DFT (LDA) gives CdZnAl4O8 (F-43m) (+4.5% uniaxial strain along [110], other dimensions held) a conduction-band effective mass of 0.29 m_e.

DFT (r2SCAN) gives WO3 (P-42_1m) (+1% uniaxial strain along [110]) a volume per atom of 14.0 Å^3/atom. When unstrained WO3 (P21/c) is measured, the volume is 13.22 Å³/atom (diffraction).

WC gives GaNbO4 (Cmmm) (+1.5% biaxial strain in the (001) plane) a calculated minimum direct band gap of 1.522 eV.

PET-OMAD-S (machine-learned potential) gives MgCd2Se3 (P2_1) a volume per atom of 27.5 Å^3/atom.

DFT (r2SCAN) predicts that Ag4SnIn (R3) (at 8 GPa) has a volume per atom of 18.0 Å^3/atom.

DFT (PBEsol) gives B2 CuZr an average DOS within approximately ±0.2 eV of the Fermi level of 1.319 states/eV per atom, an average vF of 3.099 10⁵ m/s and a near-EF spin polarization of -3.99 %.

DFT (PBEsol) predicts that wurtzite AlAs (-2% biaxial strain in the (10-10) plane) has a ΔE vs. the undeformed cell of 8.476 meV/atom and a mean in-plane stress (negative in compression) of -2.983 GPa.

r²SCAN+D3(BJ) gives Mo4Se3Te5 (Pm) a unit cell dimension a of 6.162 Å, a cell parameter along the b axis of 3.418 Å, a unit-cell parameter c of 13.59 Å, a density ρ of 7.309 g/cm^3, a mean nearest-neighbour distance of 2.643 Å and a lattice parameter β (conventional cell) of 92.55 degrees.

DFT (PBEsol) gives LaNiAl2 (Cmmm) a compression modulus of 87 GPa.

PBE+D3(BJ) gives Ga4TeSeS2 (P3m1) a softest optical mode frequency at q = 0 (negative if unstable) of 20.80 cm⁻¹.

DFT (r2SCAN) gives Cu3GaN (Pm-3m) a unit cell dimension a of 3.938 Å, a density ρ of 7.460 g/cm^3, a mean nearest-neighbour distance of 2.132 Å, a minimum distance from N to its nearest neighbors of 1.969 Å and a largest N–ligand distance in the first coordination shell of 1.969 Å.

DFT (PBEsol) gives Pb2TiHfO6 (P4/mmm) a volume per atom of 13.0 Å^3/atom.